{"compound": "Ru6CoSi7", "space_group": "P4/mmm", "method": "MACE-MPA-0 (machine-learned potential)", "shear modulus (Hill average) [GPa]": 108.9, "Young's modulus (Hill average) [GPa]": 291.2, "elastic constant C11 [GPa]": 509.0, "elastic constant C12 [GPa]": 191.3, "elastic constant C13 [GPa]": 192.2, "elastic constant C33 [GPa]": 515.0}
{"compound": "KLiSn4I10", "space_group": "I422", "method": "r²SCAN", "formation energy [eV/atom]": -0.87}
{"compound": "C4H9N7", "space_group": "P21/m", "system": "external pressure of 6 GPa", "method": "HSE06+D3(BJ)", "remark": "doubtful", "hole mass (harmonic mean over directions) [m_e]": 4.432}
{"compound": "AgGaTe2", "space_group": "I-42d", "system": "+0.5% uniaxial strain along [110]", "method": "GGA-PBEsol", "remark": "doubtful: the gap is so narrow that the bands may be inverted", "electron effective mass [m_e]": 0.03}
{"compound": "HgCdSTe", "space_group": "R3m", "system": "+2% equibiaxial strain in (0001), other strain components zero", "method": "r²SCAN", "lowest optical phonon at the zone centre (negative if imaginary) [cm⁻¹]": 20.07}
{"compound": "NaAcPb2S4", "space_group": "Cccm", "method": "BEEF-vdW", "remark": "doubtful: it includes the strain energy of another functional's geometry", "energy relative to the I4/mmm order [meV/atom]": 18.68}
{"compound": "Co3AgCu3", "space_group": "Imm2", "method": "GGA-PBEsol", "magnetic moment [μB/atom]": 0.66}
{"compound": "NiTeBr", "space_group": "R3m", "system": "keeping the RhTeBr lattice", "method": "r²SCAN+rVV10", "magnetic moment [μB/atom]": 0.33}
{"compound": "HP1-silicon disulfide", "system": "-1.2% uniaxial strain parallel to [001]", "method": "BEEF-vdW", "volume [Å³/atom]": 25.1, "lab value": "unstrained SiS2 (I-42d): volume = 21.34 Å³/atom (diffraction)"}
{"compound": "SnS2O8", "space_group": "C2/m", "method": "HSE", "onset of strong absorption (10 per μm) [eV]": 5.968, "reflectance at 589 nm [%]": 6.299, "refractive index at 589 nm": 1.670, "extinction coefficient at 589 nm": 0.000, "refractive index at 193 nm": 1.889, "extinction coefficient at 193 nm": 0.313}
{"compound": "Sn3Pb6Si5", "space_group": "R3m", "method": "GGA-PBEsol", "density of states within about 0.4 eV of the Fermi level [states/eV per atom]": 0.266}
{"compound": "Hf3Sn", "space_group": "Pm-3n", "method": "HSE12s", "calculated band gap [eV]": 0.00}
{"compound": "Sn2SSeTe2", "space_group": "P3m1", "method": "HSE", "calculated band gap [eV]": 0.00}
{"compound": "Ag7Al", "space_group": "P-1", "method": "r²SCAN+SOC", "calculated band gap [eV]": 0.00}
{"compound": "CdCuZn2O4", "space_group": "P2/m", "method": "SCAN", "remark": "doubtful: it includes the strain energy of another functional's geometry", "formation energy [eV/atom]": -1.16}
{"compound": "CsAuO", "space_group": "I4/mmm", "method": "GGA-PBEsol", "shear modulus (Hill average) [GPa]": 9.88, "Young's modulus (Hill average) [GPa]": 26.33, "elastic constant C11 [GPa]": 45.55, "elastic constant C12 [GPa]": 19.22, "elastic constant C13 [GPa]": 14.18}
{"compound": "BaAu2Al2", "space_group": "P4/nmm", "system": "external pressure of 0.5 GPa", "method": "GGA-PBEsol", "density of states within about 0.2 eV of the Fermi level [states/eV per atom]": 0.594}
{"compound": "C12H20CoN2O12", "space_group": "C2/m", "system": "at 1 GPa", "method": "rVV10", "remark": "without LO-TO splitting", "highest zone-center phonon [cm-1]": 3364}
{"compound": "MnSb2O6", "space_group": "P-31m", "method": "PET-OMat-S (machine-learned potential)", "volume [Å³/atom]": 12.7, "lab value": "volume = 12.16 Å³/atom (298 K, diffraction)"}
{"compound": "MnRh2SeO8", "space_group": "P2/m", "system": "on the lattice of MnRh2TeO8", "method": "r²SCAN", "mean distance to the nearest neighbour [Å]": 1.932, "mean distance from the Se site to its 6 nearest neighbours [Å]": 1.974}
{"compound": "CaEuFe4Si4", "space_group": "Cmmm", "system": "ε_biax = -3% in the (010) plane", "method": "SCAN+rVV10", "magnetic moment [μB/atom]": 1.22}
{"compound": "Mg2GaBiO6", "space_group": "R3", "method": "GGA-PBEsol", "hole mass (harmonic mean over directions) [m_e]": 1.948, "shear modulus (Hill average) [GPa]": 79.42, "Young's modulus (Hill average) [GPa]": 203.5, "elastic constant C11 [GPa]": 276.0, "elastic constant C12 [GPa]": 113.5}
{"compound": "Sr2LaMn2O7", "space_group": "I4mm", "system": "no spin", "method": "GGA-PBEsol", "density of states within about 0.4 eV of the Fermi level [states/eV per atom]": 0.816, "energy relative to the ferromagnetic start [meV per Mn atom]": 919.7}
{"compound": "In3B2PAs4", "space_group": "Imm2", "method": "r²SCAN", "lattice constant a [Å]": 3.809, "lattice constant b [Å]": 3.841, "lattice constant c [Å]": 29.22, "density [g/cm³]": 5.413, "mean distance to the nearest neighbour [Å]": 2.337}